Calculated properties

formula; space group; system; lab value; method; remark; result
Ce3Ga3Ge2O10S3; No. 190; geometry: r2SCAN; -; HSE06; -; computed band gap 3.2 eV
AlB2-type TaB2; No. 191; -; a = 3.078 Å (hexagonal); revPBE; -; "lattice constant a 3.111 Å; lattice constant c 3.335 Å"
BiTaO4; No. 52; -; -; HSEsol; of the electrons alone, at long wavelengths; "refractive index 2.25; birefringence 0.0600"
M'-type YTaO4; -; geometry: r2SCAN; optical gap 5.1 eV (at an unstated temperature, from absorption and luminescence, on a powder); G₀W₀@r²SCAN, plus r²SCAN's shift by spin-orbit coupling; -; computed band gap 6.3 eV
cervantite (SbO2); -; -; formation enthalpy -907.5 kJ/mol for Sb2O4 (cervantite, 298.15 K); BLYP; -; energy of formation -1.3 eV per atom
ScCo2; Fd-3m; -; -; BEEF-vdW; -; net moment 0.6 μB per atom
C14 YOs2; P63/mmc; -; -; PBE0; -; spin moment of Os 0.00 μB
ZnTe; -; -; refractive index 3.06 (cubic, point group -43m, single crystal, at 589 nm); PBEsol; of the electrons alone, at long wavelengths; "refractive index 3.01; birefringence 0.000"